Calculated properties

Task: estimate the PET-OMAD-S (machine-learned potential) result for Au5CuSn6 (P-3m1).
Answer: lowest zone-center optical phonon frequency (negative if imaginary) 29.84 1/cm

Experiment gives bulk O2Si (P42/mnm) an optical gap of 8.75 eV (single crystal, 290 K, optical absorption threshold).
Task: estimate the HSE06@PBE result for the (110) surface of orthorhombic tridymite (O2Si) (C2221) (13.1 Å thin film).
Answer: theoretical direct band gap 3.594 eV

Experiment gives BP (F-43m) a smallest direct gap of 4.25 eV (film, photo- and electroreflectance).
Task: estimate the HSE06 result for a sheet of BP (P63/mmc) (1 monolayer).
Answer: theoretical direct band gap 1.363 eV

Task: estimate the r2SCAN result for the (11-20) surface of ordered Hf0.5Zr0.5C (P-6m2) (6.7 Å thin film).
Answer: E_surf 3.3 J m-2